Formula & Symmetry & System & experiment & Functional & Remark & Magnetic moment [μB/atom] \\
\hline
perovskite strontium cobaltite & - & magnetic moments reversed on every other (001) plane & SrCoO3 (cubic perovskite, Pm-3m): saturation moment per atom = 0.5 μB & AM05 & - & 0.00 \\
Co3Fe & P-3m1 & on the lattice of Co3Al & - & PBE & - & 1.86 \\
trigonal Fe$_2$PdMn & P3m1, trigonal & (0001) biaxial strain, ε = -1% & - & rVV10 & not the ground state; doubtful & 0.48 \\
Fe2SbBr & R-3m & - & - & PBEsol & - & 1.25 \\
tetragonal V$_2$RuFe & P4/mmm, tetragonal & - & - & RPBE & - & 0.32 \\
orthorhombic FeSbO$_4$ (iron antimonate) & Cmmm, orthorhombic & +2.4% strain along the [010] axis, no transverse cell relaxation & - & PBEsol & - & 0.00 \\
monoclinic SrCoC$_2$O$_6$ & C2/m, monoclinic & - & - & r2SCAN & - & 0.00 \\
rhombohedral Cr$_2$Se$_3$ (chromium(III) selenide) & R-3, rhombohedral & uniaxial strain ∥ [0001]: +2.25% & - & LDA & - & 0.00 \\
AgCrSeTe & R3m & +1.5% biaxial strain in the (0001) plane & - & PBEsol & - & 0.75 \\
Heusler MnRh$_2$Sn & - & - & saturation moment per atom = 0.775 μB (Heusler, 5 K) & RPBE & - & 1.18 \\
cubic FePt (iron platinum) & Pm-3m, cubic & - & FePt (P4/mmm): saturation moment per atom = 1.7 μB (magnetization) & LDA & not the ground state & 1.64 \\
orthorhombic Sr$_4$Mn$_2$V$_2$O$_9$ & Fmmm, orthorhombic & - & - & r2SCAN & - & 0.33 \\
beta-ferrous sulfate & - & uniaxial strain ∥ [001]: +3% & - & B3LYP & - & 0.67 \\
CoSe & P63/mmc & on the lattice of TiSe & - & r2SCAN & - & 1.20 \\
orthorhombic CoFe & Cmmm, orthorhombic & (001) biaxial strain, ε = -2% & unstrained Fe0.5Co0.5 (Pm-3m): saturation moment per atom = 2.42 μB (magnetization) & PBEsol & - & 2.14 \\
CrPSe$_4$ & - & nanosheet, +1.2% equibiaxial in-plane strain & - & PBEsol & - & 0.50 \\
A-type dysprosium oxide & - & - & - & PBE & - & 2.00 \\
NiO6SbV & Cc & on the lattice of NiVBiO6 & - & r²SCAN+rVV10 & - & 0.22 \\
tetragonal Ba$_2$NiO$_3$F & P4/nmm, tetragonal & - & - & PBE+U & - & 0.14 \\
trigonal CoAuAl & P3m1, trigonal & - & - & PBE & - & 0.30 \\
MnSe & P4/nmm & on the lattice of FeSe & - & LDA & - & 0.62 \\
monoclinic Sc$_2$RuFeO$_6$ & C2/m, monoclinic & - & - & PBEsol & - & 0.34 \\
hexagonal Ti$_3$VO$_8$ & P6$_3$mc, hexagonal & - & - & HSE06 & - & 0.08 \\
triclinic AgVAs$_2$O$_7$ & P-1, triclinic & - & - & r2SCAN & - & 0.18 \\